Computed values

Task: estimate the DFT (LDA) result for neutral H in an interstitial position in AgGa2Sc2 in P4/mbm, tetragonal (30-atom simulation cell).
Answer: density of electronic states g(E) within roughly 0.4 eV on either side of the Fermi level 0.602 states/eV per atom

Q: What does hybrid DFT (HSE06) give for Se at the O position (site 1 of 2) in ramsdellite titanium dioxide (sublattice concentration 1/16)?
A: The calculated maximum bandgap in the neighbourhood of the Fermi energy is 2.521 eV and the calculated energy of the lowest unoccupied state relative to the highest occupied state is 2.521 eV.
In the lab, undoped TiO2 (phase not stated) shows a band gap of 3.2 eV.

Q: What does r²SCAN+SOC give for Al at the Mg position in MgNi4P2 in P42/mnm, tetragonal (sublattice concentration 1/4)?
A: The substitution energy E_sub is 1.34 eV.

Task: estimate the hybrid DFT (HSE06) result for a (101) slab of CSi4 in I41/amd, tetragonal (t_film = 10.4 Å).
Answer: WF 5.21 eV

Q: What does DFT (LDA) give for a neutral Mo-on-Ni antisite (site 3 of 3) in MoNi7 in P-6m2 (24-atom cell)?
A: The density of electronic states g(E) within roughly 0.4 eV on either side of the Fermi level is 1.303 states/eV per atom.

Task: estimate the hybrid DFT (HSE06) result for Ga2In2STe3 in R3m, rhombohedral (remark: doubtful: it includes the strain energy of another functional's geometry).
Answer: formation enthalpy -0.29 eV atom⁻¹

Q: What does rev-vdW-DF2 give for Ca3Cu2Sb4Zn2 in P-3m1, trigonal (remark: doubtful: the average over energy may be far from the value at the Fermi level itself, and can even change the other way)?
A: The density of electronic states g(E) within roughly 0.4 eV on either side of the Fermi level is 0.150 states/eV per atom.

Task: estimate the hybrid DFT (HSE06) result for Al2Ga6NP7 in Pm, monoclinic.
Answer: calculated maximum bandgap in the neighbourhood of the Fermi energy 1.552 eV and calculated energy of the lowest unoccupied state relative to the highest occupied state 1.552 eV

Task: estimate the SCAN result for the (10-10) surface of NaIrS2 in P-3m1 (9.4 Å film).
Answer: ionization energy 4.66 eV

Task: estimate the HISS result for a (110) slab of CHf2N3Nb2 in P2/m, monoclinic (t_film = 13.3 Å) (remark: doubtful: it includes the strain energy of another functional's geometry).
Answer: surface energy per unit area 2.16 J/m^2

Task: estimate the DFT-PBEsol result for a (11-20) slab of CoFe6 in R-3, rhombohedral (t_film = 10.5 Å).
Answer: surface energy per unit area 3.14 J/m^2

Q: What does r²SCAN-L give for As4S3Sc8 in C2/m, monoclinic (remark: doubtful: it includes the strain energy of another functional's geometry)?
A: The formation enthalpy is -1.61 eV atom⁻¹.

Task: estimate the DFT (r2SCAN) result for W substituting for In in Pd3In in Pm-3m (1 in 8).
Answer: lattice constant a 3.990 Å, mean distance between the dopant and its 12 nearest neighbours 2.749 Å and volumetric strain based on volume per atom -1.082 %

Task: estimate the PET-MAD-S 1.6+D3(BJ) (machine-learned potential) result for Bi8S5SeTe6 in Pm, monoclinic.
Answer: volume 30.2 Å³/atom

Task: estimate the MACE-MPA-0 (machine-learned potential) result for O4Pb2V in I4/mmm, tetragonal.
Answer: volume 14.3 Å³/atom

Task: estimate the DFT (r2SCAN) result for Lu4O4Te3 in C2/m, monoclinic (remark: doubtful).
Answer: directionally averaged hole effective mass (harmonic mean) 0.051 m0

Q: What does DFT (LDA) give for the (100) surface of RbMgBi in P4/nmm (12.4 Å film)?
A: The E_vac − E_CBM is 3.34 eV.

Q: What does DFT-PBEsol give for LiNaPb2Cl6 in R3?
A: The formation enthalpy is -1.45 eV atom⁻¹.

Q: What does r²SCAN+rVV10 give for L10 CoPt in P4/mmm, tetragonal?
A: The density of electronic states g(E) within roughly 0.4 eV on either side of the Fermi level is 0.820 states/eV per atom, the electron spin polarization in an energy window around EF is -64.38 % and the largest local magnetic moment (spin contribution) is 2.173 Bohr magnetons.
Experimentally, it has an ordered moment of 1.7 μB (for Co, on a powder).

Q: What does r²SCAN+rVV10 give for a (11-20) slab of Co3Cu in R-3m, rhombohedral (t_film = 7.4 Å)?
A: The density of electronic states g(E) within roughly 0.2 eV on either side of the Fermi level is 0.784 states/eV per atom, the electron spin polarization in an energy window around EF is -55.95 % and the largest local magnetic moment (spin contribution) is 2.085 Bohr magnetons.

Task: estimate the DFT (r2SCAN) result for CFe2Ge2ScY in Cm, monoclinic.
Answer: formation enthalpy -0.52 eV atom⁻¹

Task: estimate the hybrid DFT (HSE06) result for the neutral B vacancy in B2Fe2N3Y3 in I4/mmm, tetragonal (50-atom supercell, referenced to the pure elements) (remark: doubtful: it includes the strain energy of another functional's geometry).
Answer: formation energy E_f 2.17 eV

Task: estimate the DFT (r2SCAN) result for Sc at the Ge position in scheelite zirconium germanate (sublattice concentration 1/8).
Answer: lattice constant a 4.910 Å, c lattice constant 10.57 Å, mean distance between the dopant and its 4 nearest neighbours 1.978 Å and volumetric strain based on volume per atom 1.352 %

Task: estimate the DFT-PBEsol result for Sb at the Nb position in cubic Laves phase Cr2Nb (sublattice concentration 1/8).
Answer: substitution energy E_sub 0.23 eV

Task: estimate the HSE12s result for Lu at the In position in indium bismuthide in P4/nmm, tetragonal (25% Lu substitution) (remark: doubtful: it relaxed to a cell whose proportions differ from the given one's by over 8%).
Answer: density of electronic states g(E) within roughly 0.4 eV on either side of the Fermi level 0.279 states/eV per atom

Task: estimate the r²SCAN+rVV10 result for 2H-tungsten ditelluride.
Answer: compression modulus 40 GPa

Task: estimate the DFT (r2SCAN) result for AgAuSeSiSrTe3 in P1, triclinic.
Answer: mass density 6.032 g cm⁻³, nearest-neighbor distance averaged over all atoms 2.575 Å, lattice constant a 6.629 Å, lattice parameter b 6.855 Å, c lattice constant 6.868 Å and average distance d_avg from Ag to the 5 nearest atoms 2.923 Å

Task: estimate the OFR2 result for the neutral Se vacancy (site 1 of 3) in Ag2SSe3SiSr in P1, triclinic (32-atom simulation cell).
Answer: calculated maximum bandgap in the neighbourhood of the Fermi energy 1.154 eV and calculated energy of the lowest unoccupied state relative to the highest occupied state 1.154 eV

Q: What does hybrid DFT (HSE06) give for Mo at the Nb position in wolframite-type gallium niobate (sublattice concentration 1/8)?
A: The lattice constant a is 4.595 Å, the lattice parameter b is 5.557 Å, the c lattice constant is 4.953 Å, the mean distance between the dopant and its 6 nearest neighbours is 1.968 Å and the volumetric strain based on volume per atom is -0.126 %.

Task: estimate the DFT-PBEsol result for the neutral Mg vacancy (site 1 of 2) in GaMg2O6Pt in R3, rhombohedral (40-atom simulation cell) (remark: doubtful: the average over energy may be far from the value at the Fermi level itself, and can even change the other way).
Answer: density of electronic states g(E) within roughly 0.4 eV on either side of the Fermi level 0.486 states/eV per atom

Q: What does DFT (r2SCAN) give for Sb at the S position (site 1 of 2) in S3ScU in Cmcm, orthorhombic (5.56% Sb substitution)?
A: The density of electronic states g(E) within roughly 0.4 eV on either side of the Fermi level is 0.478 states/eV per atom, the electron spin polarization in an energy window around EF is 74.18 %, the net spin magnetic moment per cell is 15.74 Bohr magnetons and the largest local magnetic moment (spin contribution) is 2.540 Bohr magnetons.

Q: What does DFT-PBEsol give for Ge at the Al position in vanadium aluminum carbide MAX phase (sublattice concentration 1/8)?
A: The density of electronic states g(E) within roughly 0.4 eV on either side of the Fermi level is 0.542 states/eV per atom.